Rb2CoCrO4 (space group #82) / r2SCAN / maximum magnetic moment on an individual atom: 2.35 Bohr magnetons / saturation magnetization: 0.09 T / energy gain of the FM state over the most stable alternative spin configuration: -110.8 meV per magnetic atom
RhSn4 (space group #11) / r2SCAN / crystal density: 7.87 g/cm3 / decomposition energy (negative if stable): 80 meV/atom / cohesion energy: 3.86 eV/atom / density of states at the Fermi level: 0.53 per eV per atom
FeF2 (space group #141) / r2SCAN+U / volume per atom: 15.5 Å³/atom [measured: FeF2 (P42/mnm): volume 12.16 Å³/atom (diffraction)]
LiNiMn2F7 (space group #2) / r2SCAN+U / computed band gap Eg: 3.52 eV
Cs2(OH)2·H2O (space group #25) / HSE06 / computed band gap Eg: 4.92 eV
Na2BeGe3 (space group #25) / r2SCAN+rVV10 / magnetization M: 0.00 μ_B/atom
Cs2SbBrCl5 (space group #141) / HSEsol / magnetization M: 0.00 μ_B/atom
MnSn(BO3)2 (space group #148) / PBE+U / magnetization M: 0.00 μ_B/atom [measured: saturation moment per atom 0.502 μB (powder, in a saturating field, 1.8 K, saturation magnetization in fields up to 14 T)]
YPtAs (space group #186) / the RPA on formation and cohesion (on PBEsol's orbitals) (remark: from grey As) / RPA formation energy: -1.30 eV/atom
Ca3AsCl3 (space group Pm-3m) / evGW0 / computed band gap Eg: 4.05 eV
Sr2YNbO6 (space group #14) / r2SCAN / crystal density: 5.34 g/cm3 / decomposition energy (negative if stable): -34 meV/atom / cohesion energy: 6.51 eV/atom
C14 MgCo2 / PBE / volume per atom: 13.3 Å³/atom